DFT results

When C6H11F6N2P (P21/c) is measured, the volume is 9.88 Å³/atom (173 K, diffraction). HSE06+D3(BJ) gives C6H11F6N2P (P2_1/c, No. 14) a volume per atom of 10 Å³ per atom. SevenNet-0 (machine-learned potential) gives Co2TiCu2 (R-3m, No. 166) a volume per atom of 12 Å³ per atom. DFT (PBEsol) gives Ti4SnSb (P-6m2, No. 187) a volume per atom of 18 Å³ per atom. SevenNet-0 (machine-learned potential) predicts that Zr6N (P-31m, No. 162) ([11-20] axis strained uniaxially by +0.5%) has a volume per atom of 21 Å³ per atom. r2SCAN meta-GGA predicts that Ni3AgSn2Sb (Cm, No. 8) (under 4 GPa) has a volume per atom of 17 Å³ per atom. Stillinger-Weber (force field) gives Cd3Hg2ZnTe6 (Cm, No. 8) (biaxially strained by +1.5% in the (001) plane) a volume per atom of 33 Å³ per atom. DFT (PBEsol) gives NpSbTe (P4/nmm) a volume per atom of 26 Å³ per atom. DFT (PBEsol) gives Ga5Al2P3Sb4 (R3m, No. 160) (biaxially strained by +1% in the (0001) plane) a volume per atom of 25 Å³ per atom. HSE06 hybrid DFT predicts that K2TiBr4I2 (C2/m, No. 12) (under 3 GPa) has a volume per atom of 30 Å³ per atom. HSE06 hybrid DFT predicts that BaAuZn2Pb (I4mm, No. 107) has a volume per atom of 25 Å³ per atom. r2SCAN meta-GGA gives Y4CdAuZn2 (Pmm2, No. 25) a volume per atom of 24 Å³ per atom. HSE06 hybrid DFT gives Nb8Co4SnSb3 (Cm, No. 8) (biaxially strained by -1.2% in the (100) plane) a volume per atom of 17 Å³ per atom. In the lab, unstrained PbTe (Fm-3m) shows a volume of 29.18 Å³/atom (diffraction). DFT (PBEsol) predicts that PbTe (P6_3/mmc, No. 194) ([0001] axis strained uniaxially by -2%) has a volume per atom of 34 Å³ per atom. HSE06 hybrid DFT predicts that ordered Cd0.5Hg0.5Se0.75S0.25 (Pm, No. 6) has a volume per atom of 28 Å³ per atom. PET-OMat-S (machine-learned potential) predicts that IrPt (I4_1/amd, No. 141) has a volume per atom of 15 Å³ per atom. Experiment gives KCdCO3F (P-6m2) a volume of 14.44 Å³/atom (293 K, diffraction). DFT (PBEsol) gives KCdCO3F (P-6m2, No. 187) a volume per atom of 14 Å³ per atom. r2SCAN meta-GGA predicts that Pb4S3Te (C2/m) has a volume per atom of 29 Å³ per atom. HSE06 hybrid DFT predicts that Ti2Co3NiSiGe3 (P1) (-1% uniaxial strain along [100]) has a volume per atom of 13 Å³ per atom. GFN1-xTB (tight binding) predicts that TaNb6 (I4/mmm, No. 139) has a volume per atom of 19 Å³ per atom. SOGGA gives ordered In0.8Al0.2As0.4Sb0.6 (Imm2, No. 44) a volume per atom of 30 Å³ per atom. DFT (PBEsol) gives Sn3CGe2 (P-4m2, No. 115) a volume per atom of 24 Å³ per atom. LAK predicts that MgBeSi2As4 (I-4, No. 82) (biaxially strained by -1% in the (001) plane) has a volume per atom of 21 Å³ per atom. When unstrained Mg2V2O7 (P-1) is measured, the volume is 12.13 Å³/atom (diffraction). r2SCAN meta-GGA predicts that triclinic Mg2V2O7 ([010] axis strained uniaxially by +1%) has a volume per atom of 12 Å³ per atom. PET-OMat-S (machine-learned potential) predicts that CdTiCl6 (R-3) has a volume per atom of 25 Å³ per atom. PET-MAD-S 1.6 (machine-learned potential) gives In4Ga2AlP7 (R3m) a volume per atom of 23 Å³ per atom. r2SCAN meta-GGA predicts that Nb3SnC (Cmcm) (+1% biaxial strain in the (100) plane) has a volume per atom of 16 Å³ per atom. DFT (PBEsol) gives CsCuC2 (P4/mmm) a volume per atom of 28 Å³ per atom. Stillinger-Weber (force field) predicts that Cd4Hg2SeSTe4 (C222) (+1% biaxial strain in the (001) plane) has a volume per atom of 31 Å³ per atom. Measurements on C6H6O4 (P21) find a volume of 9.73 Å³/atom (173 K, diffraction). SevenNet-0+D3(BJ) (machine-learned potential) gives C6H6O4 (P2_1, No. 4) a volume per atom of 10 Å³ per atom. DFT (PBEsol) predicts that Ta3Ru3GeSi2 (P-62m) has a volume per atom of 15 Å³ per atom. r²SCAN+rVV10 gives Sc5Ge3 (P6_3/mcm, No. 193) ([1-100] axis strained uniaxially by +2.4%) a volume per atom of 20 Å³ per atom. In the lab, SiC (27-layer polytype, R3m) shows a volume of 10.34 Å³/atom (diffraction). r2SCAN meta-GGA gives SiC (P4_122, No. 91) a volume per atom of 11 Å³ per atom.